Simulation summary

[PBEsol+U] ordered Hf0.5Zr0.5IrAs (P-4m2, tetragonal): lowest optical phonon frequency at Γ (imaginary shown as negative) = 105.7 cm-1
[MACE-MPA-0 (machine-learned potential)] InGa3NP2As (Pmm2), +3% biaxial strain in the (001) plane, other dimensions held: E_strain = 18.39 meV atom⁻¹, mean in-plane normal stress in the tension-positive convention = 4.654 GPa
[HSE06] VGe2 (P6222, hexagonal), lattice parameters set to TiGe2 values (remark: doubtful): magnetic moment = 0.33 μB per atom
[HSE06] BaCo2Cu (Cm): density of states within about 0.4 eV of the Fermi energy = 0.467 states/eV per atom, spin polarization near the Fermi level = -18.03 %, max. atomic spin moment m_s = 2.107 μ_B
[r2SCAN+D3(BJ)] SbS2 (C2/m, monoclinic), +0.5% (001) biaxial strain: a = 13.74 Å, unit cell dimension b = 3.943 Å, unit-cell edge length c = 5.487 Å, density ρ = 4.401 g/cm3, average nearest-neighbour interatomic distance = 2.319 Å, minimum first-shell distance around S = 2.062 Å
[SCAN+rVV10] Pt9Al2Sn (P-3m1, trigonal): volume per atom = 14.7 Å³ per atom
[PBEsol] In2SSe2 (Imm2): lowest optical phonon frequency at Γ (imaginary shown as negative) = 53.74 cm-1
[HSE06] ordered Cs0.6Li0.4Cl (Imm2, orthorhombic): theoretical E_g^dir = 6.419 eV
[MACE-MPA-0 (machine-learned potential)] LaCoBN (P4/nmm, tetragonal): volume per atom = 12.7 Å³ per atom
[PET-OMat-S (machine-learned potential)] In2B2N3As (Pmm2, orthorhombic): volume per atom = 13.9 Å³ per atom
[HSE06] SrMgPdGe2 (I-4m2, tetragonal), shear strain of +3% between the [100] and [001] directions: lowest optical phonon frequency at Γ (imaginary shown as negative) = 86.73 cm-1
[vdW-DF-cx] ScRhPtAu (Pmmm, orthorhombic): theoretical band-gap energy = 0.00 eV
[PBEsol] MnFeF6 (R-3, rhombohedral) (remark: not the ground state): volume per atom = 13.7 Å³ per atom
[PET-OMat-S+D3(BJ) (machine-learned potential)] K2SrCd2S4 (C2/m, monoclinic): volume per atom = 26.7 Å³ per atom
[HSE06] ordered Mg0.5Zn0.5S0.75Te0.25 (P3m1, trigonal), under 6 GPa: lowest optical phonon frequency at Γ (imaginary shown as negative) = 30.07 cm-1
[PBEsol] K2BaPtO4 (I-4m2, tetragonal) (remark: without LO-TO splitting): ω_max(Γ) = 698 cm-1
[PET-OMat-S (machine-learned potential)] Ti3Sn (Pm-3m, cubic), +0.8% (001) biaxial strain (remark: without LO-TO splitting): ω_max(Γ) = 244 cm-1
[r2SCAN] SrLa2ZrO6 (R-3, rhombohedral): volume per atom = 16.0 Å³ per atom
[PET-MAD-S 1.6 (machine-learned potential)] Ba3Sb2S4Te2 (R-3m, rhombohedral) (remark: doubtful: it includes the strain energy of another functional's geometry): E_form = -1.40 eV atom⁻¹
[r2SCAN] NbW2Mo (Fm-3m): volume per atom = 16.3 Å³ per atom
[r2SCAN] ZrAgSn (F-43m, cubic): theoretical band-gap energy = 0.00 eV
[sX-LDA] SnBr2 (C2/m, monoclinic): theoretical E_g^dir = 2.456 eV [experimental value: SnBr2 (Pnma): band gap = 3.4 eV (powder, 300 K, diffuse reflectance)]
[HSE06] TiRu2Ge (Fm-3m): theoretical E_g^dir = 0.930 eV
[PET-OMat-S (machine-learned potential)] Ca2Os2Ge2C (C2/m, monoclinic) (remark: without LO-TO splitting): ω_max(Γ) = 928 cm-1
[r2SCAN] ScTiZr6Cu4 (I4mm, tetragonal), -1.2% (001) biaxial strain: ε_zz (z normal to the (001) plane) = 1.407 %
[r2SCAN] pyrite-type PtP2 (Pa-3, cubic): E_form = -0.80 eV atom⁻¹
[PBEsol] La2Cu2Al5Ga (Amm2): isotropic aggregate V_P = 5.596 km/s, polycrystalline shear wave velocity = 3.309 km/s, elastic Debye temperature θ_D = 408.8 K
[PET-OMat-S (machine-learned potential)] LaPdSi (I41md), +1.5% uniaxial strain along [110]: volume per atom = 22.6 Å³ per atom
[r2SCAN+SOC] BaAuSi3 (I4mm): volume per atom = 20.6 Å³ per atom
[PBEsol] ordered SrMo0.5W0.5O3 (P-1, triclinic) (remark: without LO-TO splitting): ω_max(Γ) = 741 cm-1
[PET-MAD-S 1.6 (machine-learned potential)] BaSrCuGe (R3m, rhombohedral): E_form = -0.44 eV atom⁻¹
[PBEsol] IrPSe (P213, cubic): theoretical E_g^dir = 1.922 eV